Task: estimate the PBEsol result for AlB2-type MnB2 (P6/mmm) (+1.12% shear strain between [0001] and [11-20]).
Answer: net magnetic moment μ 0.00 μB per atom
When unstrained MnB2 (AlB2 type, P6/mmm) is measured, the saturation moment per atom is 0.0633 μB.

Task: estimate the r2SCAN+rVV10 result for magnetite (Fe3O4) (at 15 GPa) (remark: doubtful: the run may have ended in a false, metastable or unconverged electronic or spin state).
Answer: net magnetic moment μ 2.00 μB per atom
Experimentally, Fe3O4 (magnetite, Fd-3m) at ambient pressure has a saturation moment per atom of 0.586 μB (0 K).

Q: What does r2SCAN+SOC give for cubic TaCo2Al (Fm-3m) (-2.25% biaxial strain in the (001) plane, other dimensions held)?
A: The net magnetic moment μ is 0.50 μB per atom.
When unstrained TaCo2Al (Fm-3m) is measured, the saturation moment per atom is 0.375 μB.

Q: What does LDA (VWN) give for χ-WCo3 (-3% biaxial strain in the (0001) plane)?
A: The net magnetic moment μ is 0.00 μB per atom.

Task: estimate the PBEsol result for tetragonal TiCo4Al3 (I4/mmm).
Answer: net magnetic moment μ 0.11 μB per atom

Q: What does PBEsol+U give for orthorhombic GdPd2In (Immm)?
A: The net magnetic moment μ is 1.82 μB per atom.

Q: What does LDA give for trigonal BaVZnF6 (P312)?
A: The net magnetic moment μ is 0.33 μB per atom.

Task: estimate the PBEsol result for rhombohedral BaCrF6 (R-3m) (at 12 GPa).
Answer: net magnetic moment μ 0.25 μB per atom